DFT results

r2SCAN meta-GGA gives Rb$_{4}$(NO$_{2}$)I$_{3}$ [C2] an E$_{f}$ of -1.42 eV per atom.

r2SCAN meta-GGA predicts that Ge3Si2O(PO4)6 [P-31c] has an E$_{f}$ of -2.33 eV per atom.

r2SCAN+rVV10 gives TlIO3 [R3m] an E$_{f}$ of -0.60 eV per atom. Experimentally, it has a formation enthalpy of -267.4 kJ/mol (298.15 K, evaluated thermochemical data).

r2SCAN meta-GGA gives MgTi5Sb2O16 [Cmmm] a theoretical Kane energy parameter of the lowest vertical band-to-band transition of 0.00 eV.

r2SCAN meta-GGA predicts that SrCaZnO$_{3}$ [Cmcm] has a density ρ of 4.36 g/cm³ and a cohesive energy per atom of 4.81 eV per atom.

r2SCAN+D3 predicts that XeCl$_{2}$ [Ibam] has a magnetic moment of 0.00 Bohr magnetons per atom.

r2SCAN meta-GGA gives Mg$_{2}$PdHg [Fm$\bar{3}$m] a magnetic moment of 0.00 Bohr magnetons per atom.

at 10600 nm, r2SCAN carried to HSE06's gap by Miller's rule predicts that Li$_{2}$Zn$_{2}$In$_{3}$P$_{5}$ [I$\bar{4}$m2] (wavelength: 10600) has a maximum phase-matched effective nonlinear coefficient at 10600 nm of 0.00 pm/V, a phase-matched figure of merit d_eff²/n³ at 10600 nm of 0.00 pm²/V², a Kurtz–Perry effective NLO coefficient d$_{KP}$ at a fundamental wavelength of 10600 nm of 49.50 pm/V and a maximum SHG coefficient d for parallel pump and harmonic polarizations at 10600 nm of 67.63 pm/V.

r2SCAN meta-GGA gives BaThO$_{3}$ [Imma] a high-frequency dielectric constant of 4.01.

r2SCAN meta-GGA gives Zr$_{4}$P$_{3}$Te [P6$_{3}$/mmc] an average volume per atom of 20.0 A^3/atom.

PBEsol, from the optical spectrum predicts that Li2Cd2Sn [P4/mbm] (wavelength: 300, thickness: 10) has an ω$_{p}$,intra of 6.32 eV.

r2SCAN meta-GGA gives Fe$_{7}$SnN$_{2}$ [I$\bar{4}$2m] an average volume per atom of 11.6 A^3/atom.

r2SCAN+rVV10 gives GaBr3Cl6 [R-3] a theoretical bandgap of 2.45 eV.

r2SCAN+rVV10 gives Tl2TeO6 [P321] a magnetic moment of 0.00 Bohr magnetons per atom.

HSE06 hybrid DFT gives HgCl$_{2}$·H$_{2}$O [P2$_{1}$] a theoretical bandgap of 4.17 eV.

HSE06 hybrid DFT predicts that CsIO3 [R3m] has an E$_{f}$ of -0.87 eV per atom. As measured, CsIO3 (cubic, Pm-3m) has a formation enthalpy of -547 kJ/mol.